Calculated properties

According to DFT (r2SCAN), Fe3Zn4 in P63/m has a volume of 12.8 Å³/atom.
At the r2SCAN+rVV10 level, monoclinic TaZrSe4 in No. 10 shows a bulk modulus of 40 GPa.
According to DFT (r2SCAN), α-quartz beryllium fluoride has a volume of 10.8 Å³/atom. In the lab, BeF2 (P3121) shows a volume of 11.21 Å³/atom (100 K, diffraction).
At the DFT (r2SCAN) level, monoclinic VP2 (vanadium diphosphide) in No. 12 shows a density of 4.59 g/cm³, an energy above competing phases of -4 meV/atom, a cohesive energy of 4.47 eV/atom and a states at Fermi level of 0.11 per eV per atom. Experimentally, it has a density of 4.557 g/cm³ (X-ray).
At the PBEsol+DMFT at 600 K with a fixed double counting level, trigonal GaFe3Si2 in No. 164 (double counting: fixed, bands: pbesol, kelvin: 600) shows a magnetic ions' share of the states at the poorer edge of the gap by DMFT, taken as 0 if there is no gap or a wide band sets it of 0.00 %.
According to DFT (r2SCAN), cubic Al12ZnMg16 in No. 217 (without spin polarization) has a bulk modulus of 55 GPa.
According to rev-vdW-DF2, orthorhombic TmTe5 in No. 63 has a formation energy of -0.50 eV/atom.
At the r2SCAN+U level, monoclinic V3TiO9 in No. 12 (remark: the magnetic order is undecided) shows a largest atomic moment of 0.70 μB, a magnetisation of 0.08 T and a lead of parallel spins over the best other order of 0.0 meV per magnetic atom.